First-principles data

compound, symmetry, system, theory, remark, result, experiment
bcc Fe, -, -, DFT-LDA, -, density of states within about 0.4 eV of the Fermi energy 0.970 states/eV per atom; electron spin polarization in an energy window around E_F 32.29 %; largest single-site spin moment (m_max) 2.050 μB, "ordered moment = 2.2 μB (for Fe, polarized neutron diffraction)"
orthorhombic TiNbSi2(010) surface, #71, 4.5 Å film, GGA-PBE, -, average nearest-neighbor distance ⟨d_NN⟩ 2.592 Å; film thickness t from the outermost nuclear positions 2.132 Å; minimum atomic pair distance r_min 2.585 Å, -
monoclinic Pd4Si3Ge, #6, -, GGA-PBE, doubtful: it includes the strain energy of another functional's geometry, ΔH_f -0.50 eV per atom, -
tetragonal GaAl2(001) surface, #139, 5.9 Å film, GGA-PBE, -, average nearest-neighbor distance ⟨d_NN⟩ 2.924 Å; film thickness t from the outermost nuclear positions 4.323 Å; minimum atomic pair distance r_min 2.924 Å, -
zinc-blende SnSi, -, -, WC, -, atomic volume 27.4 Å³ per atom, -
trigonal Pt2NiCuAl5, #156, -, GGA-PBEsol, -, density of states within about 0.2 eV of the Fermi energy 0.502 states/eV per atom, -
chalcopyrite CuGaS2, I-42d, "neutral Cu interstitial, 32-atom cell, from the pure elements", vdW-DF-C09, doubtful: it includes the strain energy of another functional's geometry, energy of formation 2.77 eV, -
trigonal BaNa2S2(11-20) surface, #164, 6.8 Å film, HSE06@PBE, -, CBM depth below vacuum 1.97 eV, -
orthorhombic InGa3SbAs3, #38, -, GGA-PBE, doubtful, Debye temperature derived from elastic moduli 267.1 K, -
cubic CsI(110) surface, -, 13.2 Å film, HSE06 hybrid DFT, -, theoretical lowest direct band-gap energy E_dir 4.277 eV, "bulk CsI (B2 (CsCl-type), Pm-3m): band gap = 6.3 eV"
rhombohedral BiSbSeTe2, #160, -, PBE+D3(BJ), -, K_0 39 GPa, -
HfGe2, -, "(001) film, about 9 Å thick", SCAN, -, WF 4.31 eV, -
Ag, Fm-3m, "Li substituting for Ag, 1 in 27", GGA-PBE, -, cell parameter a 4.143 Å; mean dopant–neighbour distance over the 12 closest atoms 2.907 Å; relative variation of the volume per atom -0.502 %, -
hexagonal NaSnP(11-20) surface, #186, 5.8 Å film, GGA-PBE, -, ionisation energy 4.20 eV, -
monoclinic TiMoAl6, #12, -, GGA-PBE, -, ΔH_f -0.37 eV per atom, -
rhombohedral MgCoO2, #166, "Bi on the Co site (Bi(Co)), 25% Bi", GGA-PBEsol, -, cell parameter a 3.011 Å; lattice parameter c 15.59 Å; mean dopant–neighbour distance over the 6 closest atoms 2.315 Å; relative variation of the volume per atom 11.45 %, -
trigonal In3GaSe4, #156, "Bi on the Se site (Bi(Se)) (site 3 of 4), 1 in 16", PW91, "doubtful: the moment doesn't fit the electron count, so bands are partly filled on this k-mesh", total spin moment m_s of the cell 0.555 μB; largest single-site spin moment (m_max) 0.122 μB, -
orthorhombic HfTiO4, #26, -, GGA-PBEsol, -, ΔH_f -3.27 eV per atom, "HfTiO4 (orthorhombic alpha-PbO2 type, disordered, Pbcn): formation enthalpy = -2034 kJ/mol, or -3.513 eV/atom (powder, 298 K, oxide-melt solution calorimetry with tabulated oxide enthalpies)"
orthorhombic MnCoP, #62, -, SevenNet-l3i5 (machine-learned potential), -, ΔH_f -0.67 eV per atom, -
hexagonal HfN, #194, "neutral Hf vacancy (V(Hf)), 36-atom cell, Hf-rich", SevenNet-0 (machine-learned potential), -, energy of formation 3.22 eV, -
cubic Na2WO4, #227, -, r2SCAN meta-GGA, -, cell parameter a 9.089 Å; ρ 5.199 g/cm³; average nearest-neighbor distance ⟨d_NN⟩ 1.955 Å; average distance from W to its 4 nearest neighbors 1.784 Å, "a = 9.13 Å (298 K, time-of-flight neutron powder diffraction)"
monoclinic HfTiSiGe, #6, -, rev-vdW-DF2, doubtful: it includes the strain energy of another functional's geometry, ΔH_f -0.70 eV per atom, -
α-Si3N4, -, "O on the N site (O(N)) (site 2 of 4), 1 in 16", RPBE, doubtful: it includes the strain energy of another functional's geometry, substitution energy 1.36 eV, -
ZrMo2O8, P-3m1, "sheet, 2 layers", HSE06@PBE, -, theoretical lowest direct band-gap energy E_dir 5.123 eV, -